When Mn3N4 in P-3m1 is calculated with r2SCAN+rVV10, the cell volume per atom is 10.6 Å^3/atom. We ran DFT (r2SCAN) on Mn2CoZn in P4/mmm and found that its cell volume per atom is 13.1 Å^3/atom. When BaBiCuF7 in P-1 is calculated with DFT (r2SCAN), the cell volume per atom is 14.9 Å^3/atom. When CuTaWO7 in P-1 is calculated with r2SCAN+rVV10, the cell volume per atom is 11.5 Å^3/atom. When Fe2AlSb in P-3m1 is calculated with r2SCAN+rVV10, the cell volume per atom is 16.9 Å^3/atom. When Co(CO3)F in P2/c is calculated with r2SCAN+U+rVV10, the cell volume per atom is 10.1 Å^3/atom. When HP-Bi2O3 in P31c is calculated with DFT (r2SCAN), the cell volume per atom is 16.1 Å^3/atom. As measured, Bi2O3 (P-421c) has a volume of 16.91 Å³/atom (diffraction). We ran DFT (r2SCAN) on AgAuSe in C2/m and found that its cell volume per atom is 23.0 Å^3/atom. We ran r2SCAN+rVV10 on Pr2Cd3Sb4 in P21/m and found that its cell volume per atom is 30.6 Å^3/atom. We ran DFT (r2SCAN) on Mo2Co3Si in P63/mmc and found that its cell volume per atom is 11.9 Å^3/atom. When Zr2CoSi in P21/m (nonmagnetic calculation) is calculated with DFT (r2SCAN), the cell volume per atom is 17.3 Å^3/atom. We ran DFT (r2SCAN) on Sr2YPSe6 in I4/mcm and found that its cell volume per atom is 28.0 Å^3/atom. We ran r2SCAN+rVV10 on Pb5O4 in Pbcm and found that its cell volume per atom is 21.2 Å^3/atom. When Sc2S3 in R-3m is calculated with r2SCAN+rVV10, the cell volume per atom is 21.3 Å^3/atom. We ran DFT (r2SCAN) on Zr5Co3C in P4/mmm and found that its cell volume per atom is 16.7 Å^3/atom. We ran DFT (r2SCAN) on W3Ru3Cd in P-6m2 and found that its cell volume per atom is 15.5 Å^3/atom. We ran r2SCAN+U on CoGa2O5 in Pnnm and found that its cell volume per atom is 12.4 Å^3/atom. When TaVRu2 in I4/mmm is calculated with DFT (PBEsol), the cell volume per atom is 14.4 Å^3/atom. We ran r2SCAN+U on Ni3SiO5 in Pnma and found that its cell volume per atom is 10.4 Å^3/atom. When Mn3PdC in Pm-3m is calculated with DFT (r2SCAN), the cell volume per atom is 12.7 Å^3/atom. We ran r2SCAN+rVV10 on Y4Zr4O5N4I6 in P-4m2 and found that its cell volume per atom is 22.5 Å^3/atom. When Sb4Te3 in P-3m1 is calculated with r2SCAN+rVV10, the cell volume per atom is 32.2 Å^3/atom. In the lab, Sb4Te3 (R-3m) shows a volume of 31.50 Å³/atom (293 K, diffraction). When TaCoSi2 in Pnma is calculated with DFT (r2SCAN), the cell volume per atom is 12.9 Å^3/atom. When Nb3Ge5 in P-421m is calculated with DFT (r2SCAN), the cell volume per atom is 16.7 Å^3/atom.